compound  symmetry  system  expt.  method  remark  theoretical electronic band gap [eV]
NaZnAsO4 (sodium zinc arsenate)  I-4  (100) surface plane, 7.7 Å film  -  HSE06 hybrid DFT  -  4.57
IrLaSbO6 (11-20)  P312  5.3 Å film  -  r2SCAN meta-GGA  -  0.80
Nb2O3 (niobium sesquioxide)  C2/c  (100) surface plane, 8.2 Å film  -  r²SCAN+D3(BJ)-ATM  -  0.00
Pd8Te  -  (110) film, about 12 Å thick, with Cu for the outermost Pd  -  HSE06 hybrid DFT  -  0.00
Y4SrSe5 (110)  C2/m  7.7 Å film  -  HSE06 hybrid DFT  -  0.00
Ti3Cu2AgS8  R-3m  -  -  r2SCAN meta-GGA  -  0.00
AlGa3Zr3  C2/m  -  -  r2SCAN meta-GGA  -  0.00
GaAlHgSe2  C2/m  -  -  PBE0+SOC  doubtful: it relaxed to a cell whose proportions differ from the given one's by over 8%  2.87
V4C3  R-3m  (11-20) surface, 5.8 Å film  -  HSE06 hybrid DFT  -  0.00
LiAlSe2 (lithium aluminum diselenide)  I-42d  -  LiAlSe2 (Pna21): band gap = 3.6 eV (powder, optical band gap)  TM  -  3.03
HfIn2Cl2Br4 (001)  C2/m  17.9 Å film  -  HSE06 hybrid DFT  -  3.74
SrTiF6  -  (110) film, about 9 Å thick (on the ordered crystal's own axes), with Br for the outermost F  -  DFT (PBEsol)  -  0.00
Cu4Pd (010)  C2/m  5.5 Å film  -  mBEEF  -  0.00
Cu6InSn  P-6m2  -  -  DFT-LDA  -  0.00
CoPdNi2  P4/mmm  (110) surface, 5.4 Å film  -  HSE06 hybrid DFT  -  0.00
CoIrTiSi (110)  F-43m  10.4 Å film  -  HSE06 hybrid DFT  not the ground state  0.00
Pt2TaMg (110)  P4/mmm  6.1 Å film  -  HISS+SOC  -  0.00
Ga10PdLa2  -  (101) thin film, about 13 Å thick (on the ordered crystal's own axes), with Al for the outermost Ga  -  DFT (PBEsol)  -  0.00
Pd3Co3Fe (010)  Imm2  3.5 Å film  -  HSE06 hybrid DFT  -  0.00
CdZnPd2Pt2Sc2  P-4m2  -  -  SG4  -  0.00
Al2NiTi (110)  P4/mmm  4.0 Å film  -  MS1  -  0.00
Zn4PtLa5 (110)  P4/mmm  10.4 Å film  -  HSE06 hybrid DFT  -  0.00
Sn2HgCdNa4Se8  P-42m  -  -  DD-RSH-CAM  -  2.38
Mo5Ti2 (0001)  R-3m  12.7 Å film  -  DFT (PBEsol)  -  0.00
La5Ga2  Ibam  (110) surface, 14.0 Å film  -  r²SCAN+SOC  -  0.00
Cu5NiPt4  -  (100) thin film, about 13 Å thick (on the ordered crystal's own axes), with Ru for the outermost Cu  -  HSE06 hybrid DFT  -  0.00
TlBeBr3 (001)  C2/m  21.7 Å film  -  DFT-LDA  -  3.39
GaZnAu4Sc2 (10-10)  R-3m  6.6 Å film  -  r2SCAN meta-GGA  -  0.00
NiAu2Sb6  P-31m  (11-20) surface, 6.8 Å film  -  HSE06 hybrid DFT  doubtful: the gap is so narrow that the bands may be crossed or inverted  0.07
Hg2Cd2STe3 (010)  Cm  11.2 Å film  -  HSE06 hybrid DFT  -  1.40
Ni3Cu2Co2  P-1  -  -  DFT (PBEsol)  -  0.00
Al6Te5Se3  Pm  -  -  r²SCAN+D3(BJ)  -  0.00